PBE run on HgCdBr4, 2D sheet, uniaxially strained in-plane by +1.6%, normal to a shortest lattice vector finished: in-plane lateral strain = -0.713 %
PW91 run on NiTiZr2Si4 (Pm), -3% [010] uniaxial strain finished: D(E) averaged from about 0.2 eV below to about 0.2 eV above E_F = 0.540 states/eV per atom
SevenNet-l3i5 (machine-learned potential) run on NbHfO4 (P21/c) finished: min. optical phonon freq. at Γ (imag. as negative) = 69.77 cm^-1
PBE run on Ga3In2AlN6 (Cm) finished: calculated direct band gap = 0.985 eV
HSE06@PBE run on TeMoO6 (Cmcm) (remark: doubtful: the step to a band edge, which was taken from another method's bands, may not hold here) finished: calculated electronic band gap = 1.71 eV
PET-OMAD-S (machine-learned potential) run on GeSb2SeTe3, 2D sheet (remark: without LO-TO splitting) finished: highest Γ-point phonon frequency = 185 cm^-1
PET-OMAD-S (machine-learned potential) run on SnAg2MgS4 (I-4) finished: compression modulus = 57 GPa
PET-MAD-S 1.6 (machine-learned potential) run on Zn2Hg3CdO6 (P3m1), at p = 3 GPa finished: V/N = 14.7 Å³ per atom
PBEsol run on Sn2GeSi (Pmm2), ε_biax = +2% in the (001) plane (remark: doubtful) finished: D(E) averaged from about 0.2 eV below to about 0.2 eV above E_F = 0.067 states/eV per atom
PET-OMat-S (machine-learned potential) run on Fe3In2 (R-3m) finished: G_VRH = 34.26 GPa, E_Hill = 90.67 GPa, elastic tensor component C11 = 154.6 GPa, elastic tensor component C12 = 85.59 GPa, elastic tensor component C13 = 39.56 GPa, elastic tensor component C33 = 141.2 GPa
LDA run on titanium(IV) oxide (P6222) finished: calculated electronic band gap = 3.27 eV [experiment: TiO2 (I41/amd): optical gap 3.2 eV (the edge, not the first allowed direct transition, at room temperature, by optical absorption)]
Stillinger-Weber (force field) run on zinc-blende HgSe (F-43m) finished: V/N = 28.1 Å³ per atom [experiment: volume 28.15 Å³/atom (diffraction)]